First-principles data

HISS+SOC predicts that ZrOSe (space group P4/nmm, No. 129) has a calculated smallest direct gap of 1.529 eV.
DFT-HSE06 predicts that KNaZn2P2 (space group P4mm) has a calculated smallest direct gap of 1.520 eV.
r2SCAN+rVV10 predicts that BaSrSn₂N₄ (space group I4̄, No. 82) (+1% uniaxial strain along [110], other dimensions held) has a calculated smallest direct gap of 1.605 eV.
DFT-HSE06 gives Li₂CdI₄ (space group Cmmm, No. 65) a calculated smallest direct gap of 3.223 eV.
DFT-PBEsol gives NaCaCdP (space group F4̄3m, No. 216) a calculated smallest direct gap of 0.177 eV.
PBEsol+D3 predicts that CN (space group Pnnm, No. 58) has a calculated smallest direct gap of 4.577 eV.
SCAN gives SrAg₂S₂ (space group P3̄m1, No. 164) a calculated smallest direct gap of 1.215 eV.
DD-r2SCANH gives gamma-GaSe (space group R3m, No. 160) (-2% uniaxial strain along [1-100]) a calculated smallest direct gap of 2.425 eV. Experiment gives unstrained GaSe (R3m) a band gap of 2.0 eV.
HISS gives BaSiF₆ (space group R3̄m, No. 166) a calculated smallest direct gap of 11.45 eV.
DFT-HSE06 predicts that cubic CdS (space group F4̄3m, No. 216) has a calculated smallest direct gap of 1.906 eV. In the lab, CdS (F-43m) shows a band gap of 2.5 eV.
DFT-HSE06 gives Zr2N2O (space group I4/mmm) (+0.8% biaxial strain in the (001) plane) a calculated smallest direct gap of 2.947 eV.
TM gives LiCuIn₂Te₄ (space group I4̄2m, No. 121) a calculated smallest direct gap of 0.607 eV.
DFT-HSE06 gives 4H-ZnS (space group P6₃mc, No. 186) (+1.6% uniaxial strain along [0001]) a calculated smallest direct gap of 3.342 eV. As measured, unstrained ZnS (4H, P63mc) has a band gap of 3.85 eV.
HSEsol predicts that Al₃BP₄ (space group Amm2, No. 38) has a calculated smallest direct gap of 1.749 eV.
HSE06+D3(BJ) gives alpha-Bi₂SeO₅ (+1.6% biaxial strain in the (100) plane, other dimensions held) a calculated smallest direct gap of 4.255 eV.
PBEsol+SOC gives stannite CuMn₂InSe₄ a calculated smallest direct gap of 0.729 eV.